Simulation summary

crystal	space group	experiment	theory	remark	result
MgMn₇S₄Se₄	P3m1, no. 156	-	DFT (r2SCAN)	not the ground state	volume 24.2 A^3/atom
Li₃O₄V	I4/mmm, no. 139	Li3O4V (Pmn21): optical gap 3.87 eV (single crystal, UV-visible transmission edge)	hybrid DFT (HSE06)	-	calculated lowest direct bandgap 1.434 eV